First-principles data

r2SCAN+rVV10 run on Cs2NaNi3RhTe6 (R-3m), (0001) surface, no spin (remark: may be polar) finished: surface energy = 0.4 J/m2
the Boltzmann equation for a metal (on r2SCAN's electron-phonon coupling, with PBEsol's spin-orbit correction) run on Al2IrOs (Fm-3m, No. 225), spin-orbit: if heavy finished: phonon-limited resistivity at 300 K in r2SCAN, with any correction for spin-orbit coupling = 7.54 μΩ cm, phonon-limited resistivity at 300 K along the best direction in r2SCAN, with any correction for spin-orbit coupling = 7.54 μΩ cm, ratio of the highest to the lowest resistivity by direction in r2SCAN, with any correction for spin-orbit coupling = 1.00, mean free path of electrons at 300 K in r2SCAN, with any correction for spin-orbit coupling = 15.0 nm, Drude lifetime of the electrons at 300 K in r2SCAN, with any correction for spin-orbit coupling = 16.4 fs, resistivity at 300 K of a square wire 8 nm wide in r2SCAN, with any correction for spin-orbit coupling = 18.2 μΩ cm
r2SCAN+rVV10 run on CdBe4Te5 (P-4m2) finished: formation energy = -0.4 eV/atom
r²SCAN run on InHf6Sb (Pm-3, No. 200) finished: formation energy = -0.2 eV/atom
r2SCAN+U run on FeYBa2O6 (Fm-3m, No. 225) finished: density = 6.21 g/cm³
r2SCAN+rVV10 run on CsNa3Ga4Sb16 (P21/m) finished: density = 5.33 g/cm³, energy above competing phases = 7 meV/atom, cohesive energy = 2.78 eV/atom
r²SCAN run on AlNiSi (Cmce, No. 64), (210) face, nonmagnetic calculation finished: work function = 4.9 eV
r²SCAN run on Mg3Si2 (R-3c, No. 167) finished: computed band gap = 0.0 eV
Boltzmann equation in r2SCAN+rVV10, with Se's mass set to 127.6 run on Lu2SeS2 (Immm), temperature: 300, mass of: Se, mass: 127.6 finished: share of the lattice thermal conductivity that is tunnelling between modes at 300 K by the Boltzmann equation in r2SCAN, with one element's mass changed = 0.97 %, share of the heat-carrying phonons' scattering that is by four-phonon collisions at 300 K by the Boltzmann equation in r2SCAN, with one element's mass changed = 14.9 %, free path beyond which half of the heat is carried at 300 K by the Boltzmann equation in r2SCAN, with one element's mass changed = 39.2 nm, lattice thermal conductivity along a at 300 K by the Boltzmann equation in r2SCAN, with one element's mass changed = 9.50 W/(m K), lattice thermal conductivity along b at 300 K by the Boltzmann equation in r2SCAN, with one element's mass changed = 7.71 W/(m K), lattice thermal conductivity along c at 300 K by the Boltzmann equation in r2SCAN, with one element's mass changed = 4.73 W/(m K)
a learned potential, harmonic, on a structure that the potential relaxed and DFT didn't run on Co2Sc2GeSi (Pmc21, No. 26), element: Ge finished: lowest optical phonon at Γ (negative if imaginary) by a learned potential = 126 cm⁻¹, highest phonon at Γ without the LO shift by a learned potential = 401 cm⁻¹, lowest phonon among the waves that double the cell (negative if imaginary) by a learned potential = 89 cm⁻¹, most imaginary phonon (negative, or 0 if there is none) by a learned potential = 0 cm⁻¹, top of the phonon spectrum by a learned potential = 417 cm⁻¹, mean phonon frequency by a learned potential = 228 cm⁻¹
G₀W₀@r2SCAN run on WInO4 (Pnma, No. 62), start: r²SCAN finished: least direct gap by G0W0 from r2SCAN = 5.39 eV, excess of the least direct gap over the band gap by G0W0 from r2SCAN = 0.10 eV
r2SCAN+rVV10 run on Hg2TeI2 (P212121, No. 19) finished: density = 6.66 g/cm³, energy above competing phases = 43 meV/atom, cohesive energy = 1.64 eV/atom
DD-r2SCANH with spin-orbit coupling run on GeSe (Cmc21) finished: computed band gap = 1.0 eV; vs experimental value: GeSe (orthorhombic, Pnma): band gap = 1.14 eV (single crystal)
r2SCAN+rVV10 run on GeSbTe (P3m1), (01-12) surface finished: surface energy = 0.4 J/m2
r2SCAN+U run on V2SiO4 (Fd-3m, No. 227) finished: density = 4.61 g/cm³, energy above competing phases = -43 meV/atom
r²SCAN run on Zr2CuSb3 (P-4m2) finished: net magnetic moment = 0.0 μB/atom
PBEsol, harmonic run on monoclinic lithium metatitanate finished: lowest optical phonon at Γ (negative if imaginary) by PBEsol = 71 cm⁻¹, highest phonon at Γ without the LO shift by PBEsol = 714 cm⁻¹, lowest phonon among the waves that double the cell (negative if imaginary) by PBEsol = 63 cm⁻¹, most imaginary phonon (negative, or 0 if there is none) by PBEsol = 0 cm⁻¹, top of the phonon spectrum by PBEsol = 751 cm⁻¹, mean phonon frequency by PBEsol = 380 cm⁻¹
r²SCAN run on ZrNb3In2C2 (P3m1) finished: bulk modulus = 159 GPa
r²SCAN run on Sr2BiCdO6 (P21/c) finished: density = 6.74 g/cm³, energy above competing phases = 71 meV/atom, cohesive energy = 4.24 eV/atom, states at Fermi level = 0.45 per eV per atom
r²SCAN run on Be4Hf3LuGe3Si (P-6m2, No. 187) finished: formation energy = -0.6 eV/atom
HSE06 run on Al2GaScLa4O12 (R-3, No. 148) finished: computed band gap with spin-orbit coupling = 5.90 eV
r2SCAN, quasi-harmonic to first order run on SnCo2Hf2Sb (P-4m2, No. 115) finished: mean linear thermal expansion at 300 K by r2SCAN = 8.1 10⁻⁶/K, mean linear thermal expansion from 300 to 1000 K by r2SCAN = 8.2 10⁻⁶/K, mean Grüneisen parameter at 300 K by r2SCAN = 1.55, thermal pressure coefficient at 300 K by r2SCAN = 3.35 MPa/K
r²SCAN run on CuCo3Fe8 (P4/mmm, No. 123) finished: largest atomic moment = 2.93 μB, magnetisation = 2.28 T, size of the spin polarisation at Fermi level = 56 %, lead of parallel spins over the best other order = 262 meV per magnetic atom
PBEsol run on BeHf2B (Amm2, No. 38) finished: density = 11.33 g/cm³, energy above competing phases = 60 meV/atom, states at Fermi level = 0.84 per eV per atom